Compound	Symmetry	System	Method	Volume [Å³/atom]	expt.
Sn2STe	Pm, monoclinic	-	MACE-MPA-0 (machine-learned potential)	31	-
Sn2SiGe	P2/c, monoclinic	m/n superlattice, m = 2, n = 2	PET-OMAD-S (machine-learned potential)	28	-
Zn2HgCdS2Se2	P3m1, trigonal	m/n superlattice, m = 3, n = 3	PET-OMAD-S (machine-learned potential)	24	-
Ga4PAs2Sb	Amm2	-	PBE	25	-
OsAsP	P2/m, monoclinic	m/n superlattice, m = 1, n = 1	LDA	15	-
Y2CF	R-3m, rhombohedral	-	optB88-vdW	16	-
SrEuTl4	P-6m2	1 + 1 superlattice	PBEsol	30	-
PdCo	P-6m2, hexagonal	m/n superlattice, m = 1, n = 1	PBEsol	13	-
wurtzite CdSe	P63mc, hexagonal	-	optB88-vdW	29	volume 28.05 Å³/atom (diffraction)
Ge3Sn	P3m1, trigonal	-	MACE-MPA-0 (machine-learned potential)	26	-
InTaS2	P-6m2, hexagonal	-	MACE-MPA-0 (machine-learned potential)	22	-
In3PAsSb	Imm2, orthorhombic	-	r2SCAN	30	-
Ag3Au3InSn	P3m1	2 + 2 superlattice	PBEsol	18	-
PbSnSi2CGe3	Pmm2, orthorhombic	m/n superlattice, m = 1, n = 1	PBE	23	-
Zn2Hg2Cd2Se3S3	Pc, monoclinic	m/n superlattice, m = 2, n = 2	PET-OMat-S (machine-learned potential)	26	-
AlScO3	Pm-3m, cubic	-	SevenNet-l3i5 (machine-learned potential)	10	AlScO3 (Pnma): volume 9.30 Å³/atom (283 K, diffraction)